First-principles data

Calculations on W3MoO12 (space group Pmmm) (-1% uniaxial deformation along [100]) with GGA-PBE yield a volume of 13.9 Å^3/atom.
Calculations on Li2IBr (space group P4/mmm) with RPBE yield a volume of 25.8 Å^3/atom.
With GGA-PBEsol, we obtain for Sr3NbZr2O9 (space group P4/mmm) a volume of 13.7 Å^3/atom.
Experimentally, unstrained Na2Se (Fm-3m) has a volume of 26.31 Å³/atom (diffraction). With MACE-MPA-0 (machine-learned potential), we obtain for antifluorite sodium selenide (+2% uniaxial deformation along [001]) a volume of 26.9 Å^3/atom.
Calculations on In4P3As (space group R-3m) (-2.4% biaxial strain in the (10-10) plane) with GGA-PBEsol yield a volume of 20.4 Å^3/atom.
With GGA-PBE, we obtain for ScGaZnO4 (space group R3m) (-1.5% uniaxial deformation along [11-20]) a volume of 11.6 Å^3/atom.
Experiment gives InSb (F-43m) a volume of 34.12 Å³/atom (diffraction). Calculations on wurtzite indium antimonide with r²SCAN yield a volume of 35.2 Å^3/atom.
With MACE-MPA-0 (machine-learned potential), we obtain for K2Sb2TiS6 (space group P-3) a volume of 26.7 Å^3/atom.
In experiments on LiNbO3 (R3c), the volume is 10.63 Å³/atom (293 K, diffraction). Calculations on lithium niobate (space group C2/m) with GGA-PBE yield a volume of 12.7 Å^3/atom.
Experimentally, RhGe (Pnma) has a volume of 15.01 Å³/atom (diffraction). Calculations on RhGe (space group P63mc) with GGA-PBE yield a volume of 20.7 Å^3/atom.
Calculations on In5AlN4P2 (space group Cm) (+3.6% uniaxial deformation along [100]) with MACE-MPA-0+D3(BJ) (machine-learned potential) yield a volume of 17.4 Å^3/atom.
With SevenNet-0 (machine-learned potential), we obtain for Sr2Zr2O3Te3 (space group Pmmm) a volume of 25.2 Å^3/atom.
With GGA-PBEsol, we obtain for Mg6S3Se2Te (space group Cm) a volume of 25.3 Å^3/atom.
With MACE-MPA-0+D3(BJ) (machine-learned potential), we obtain for Cd3Mg3S5Te (space group P3m1) a volume of 25.2 Å^3/atom.
Calculations on Sr2TiSnO6 (space group P4/mmm) (ordered, space group P4/mmm, 67% unlike pairs) with GGA-PBEsol yield a volume of 12.6 Å^3/atom.
Calculations on ZnSnO2 (space group P4mm) with MACE-MPA-0+D3(BJ) (machine-learned potential) (remark: doubtful: it relaxed to a cell whose proportions differ from the given one's by over 8%) yield a volume of 16.5 Å^3/atom.
With GGA-PBEsol, we obtain for zincblende SiGe (space group F-43m) a volume of 21.5 Å^3/atom.
Calculations on zincblende SnGe with r²SCAN yield a volume of 28.7 Å^3/atom.
With GGA-PBEsol, we obtain for Au4AgIn2Sn (space group Pmm2) (-0.75% uniaxial deformation along [100]) a volume of 19.9 Å^3/atom.
Calculations on Pt6GaSb (space group P4/mmm) with PET-OMAD-S (machine-learned potential) yield a volume of 15.5 Å^3/atom.
With MACE-MPA-0 (machine-learned potential), we obtain for MnVNP (space group Cc) ((001) in-plane biaxial strain of -1.6%) a volume of 11.2 Å^3/atom.
Calculations on RuPt2Ni3Si3 (space group Amm2) with SevenNet-l3i5 (machine-learned potential) yield a volume of 12.6 Å^3/atom.
With PBE+D3(BJ), we obtain for ScTaSe2Te2 (space group P-6m2) a volume of 24.7 Å^3/atom.
Calculations on Hf3ZrO8 (space group P-43m) with MACE-MPA-0+D3(BJ) (machine-learned potential) yield a volume of 11.0 Å^3/atom.